compound  space group  case  theory  atomic volume [Å3/atom]  expt.
alpha-cesium lead bromide  -  -  PET-OMAD-S (machine-learned potential)  40.5  volume = 40.45 Å³/atom (diffraction)
tetragonal perovskite barium titanate  -  ε_biax = -0.75% in the (001) plane  DFT-PBEsol  12.6  unstrained BaTiO3 (P4mm): volume = 12.86 Å³/atom (diffraction)
nickel phosphorus trisulfide (NiPS3)  C2/m  uniaxial strain ∥ [100]: +1%  MACE-MPA-0+D3(BJ) (machine-learned potential)  18.1  -
GeSn2N4  Pm  -  DFT-PBE  15.3  -
Ta2WCN2  Amm2  +1.6% biaxial strain in the (100) plane  DFT-PBEsol  10.9  -
MoReS2Se2  P-6m2  -  PBE+D3(BJ)  18.0  -
HfWB  P3m1  -  WC  14.5  -
Eu2RuRhGe2  Pmc21  -  PBE+U  20.5  -
HfSn2SiO8  Cmmm  -  DFT-PBE  11.6  -
Sn2SiGeO8  Pmmm  uniaxial strain ∥ [100]: +0.5%  DFT-PBEsol  10.5  -
Sn3PbSe2Te2  I4/mmm  ε_biax = -1.5% in the (001) plane  MACE-MPA-0 (machine-learned potential)  30.2  -
Co2FeAl  Fm-3m  +1% uniaxial strain along [001]  CHGNet 0.3.0 (machine-learned potential)  11.6  -
Ga2CS  P3m1  ε_biax = +3% in the (0001) plane  DFT (LDA)  16.2  -
PdPt2  P-3m1  -  SevenNet-l3i5 (machine-learned potential)  15.6  -
LiZn2InS4  I-42m  at 0.5 GPa  DFT (r2SCAN)  20.8  -
Cs2RbAsBr6  Fm-3m  -  DFT-PBEsol  39.0  -
GaAl2N3  P3m1  P3m1 ordering, 33% unlike pairs  PET-MAD-S 1.6 (machine-learned potential)  10.7  -
Sn2ZrTiO6  P4mm  -  SevenNet-l3i5 (machine-learned potential)  14.4  -
SnGe4S2Se3  R3m  -  DFT (LDA)  21.2  -
WMoS2Se2  P-6m2  -  PET-OMat-S+D3(BJ) (machine-learned potential)  18.6  -
ScGaAl2O6  R3  R3 ordering, 75% unlike pairs  SevenNet-l3i5 (machine-learned potential)  9.8  -
h-TiAl2  -  uniaxial strain ∥ [010]: -2%  DFT-PBE  15.8  unstrained TiAl2 (Cmmm): volume = 16.09 Å³/atom (diffraction)
Ge3SiO8  R-3  ε_biax = -2.4% in the (0001) plane  rigid-ion Morse (force field)  8.5  -
aluminum nitride (AlN)  -  -  CHGNet 0.3.0+D3(BJ) (machine-learned potential)  10.4  volume = 10.43 Å³/atom (diffraction)
Cu2FeSnS4  Fmm2  -  MACE-MPA-0 (machine-learned potential)  20.1  Cu2FeSnS4 (P-42m): volume = 19.84 Å³/atom (diffraction)
Ti2MoC2Si  P63mc  -  DFT-PBE  11.9  -
cadmium hafnate (CdHfO3)  R32  -  MACE-MPA-0+D3(BJ) (machine-learned potential)  13.3  -
Sc7AlN8  Fmm2  -  MACE-MPA-0+D3(BJ) (machine-learned potential)  12.7  -
GeBi2Se2Te2  I-4m2  -  DFT-PBE  31.8  -
Zr2TiN3  C2/m  -  PET-MAD-S 1.6 (machine-learned potential)  11.3  -
ZrTaNbN3  C2/c  uniaxial strain ∥ [001]: +1%  DFT-PBE  11.3  -
Al2PAs  P3m1  -  GFN1-xTB (tight binding)  21.5  -